First-principles data

- LiNi5 (space group P-62m): MACE-MPA-0 (machine-learned potential) bulk modulus B_0 144 GPa
- rhombohedral As₃In₇P₄ (space group R3m), ordered R3m structure with 14% unlike-atom pairs: HSE calculated smallest direct gap 0.820 eV, total energy minus that of the R3m configuration in which 29% of pairs are unlike -0.127 meV per atom
- K6OSe2 (space group P-3m1), +4.5% shear strain between [1-100] and [0001]: DSH calculated smallest direct gap 3.827 eV, median energy of optical transitions 8.026 eV
- Al2SSe2 (space group I41md), at 2 GPa: TM orientationally averaged effective hole mass (harmonic average) 0.472 mₑ
- monoclinic As₂Gd₆P₃Te (space group C2/m): MACE-MPA-0 (machine-learned potential) (remark: without LO-TO splitting) ω_max(Γ) 263 cm^-1
- C2N2Se (space group Cmce), at 8 GPa: HISS calculated energy gap 4.36 eV
- InSe (space group C2/m), -1% uniaxial strain along [100]: HSE06+D3 volume 28.5 Å^3/atom
- trirutile-type Bi₂MgO₆: LDA volume 12.9 Å^3/atom
- hexagonal CsLa₂O₄Rb (space group P-6m2), -2% uniaxial deformation along [1-100]: LDA energy relative to the unstrained structure 3.256 meV per atom, uniaxial stress (tension positive) -2.638 GPa
- monoclinic CsN₂O₈Ta (space group C2/m): GGA-PBEsol median energy of optical transitions 7.369 eV
- α-SnSe (space group Pnma): r2SCAN+rVV10 bulk modulus B_0 29 GPa [measured: bulk modulus = 31 GPa (isothermal)]
- SrPtSb2O6 (space group R3): HSE (remark: doubtful: it includes the strain energy of another functional's geometry) formation energy from the elements -1.25 eV/atom